{"formula": "Mn2OI2", "sg": "I4/mmm", "xc": "HSE", "average volume per atom [Å³ per atom]": 27.9}
{"formula": "Zn2NH2P", "sg": "C2, No. 5", "xc": "r²SCAN", "average volume per atom [Å³ per atom]": 14.2}
{"formula": "beta-AlNa3H6", "sg": "Fm-3m, No. 225", "xc": "HSE", "average volume per atom [Å³ per atom]": 11.5, "lab value": "AlNa3H6 (P21/c): volume 10.59 Å³/atom (diffraction)"}
{"formula": "BaKTe4", "sg": "I422, No. 97", "xc": "r²SCAN", "average volume per atom [Å³ per atom]": 39.0}
{"formula": "MnSr2O2Cl2", "sg": "I4/mmm, No. 139", "xc": "r2SCAN+U", "average volume per atom [Å³ per atom]": 18.7}
{"formula": "Mn4Cu3LuO12", "sg": "Im-3, No. 204", "xc": "r²SCAN", "average volume per atom [Å³ per atom]": 9.4}
{"formula": "Dy2MnSbO7", "sg": "Imma", "xc": "r2SCAN+U", "average volume per atom [Å³ per atom]": 12.1}
{"formula": "InPdRhMn", "sg": "I-4m2, No. 119", "xc": "r2SCAN+rVV10", "average volume per atom [Å³ per atom]": 15.4}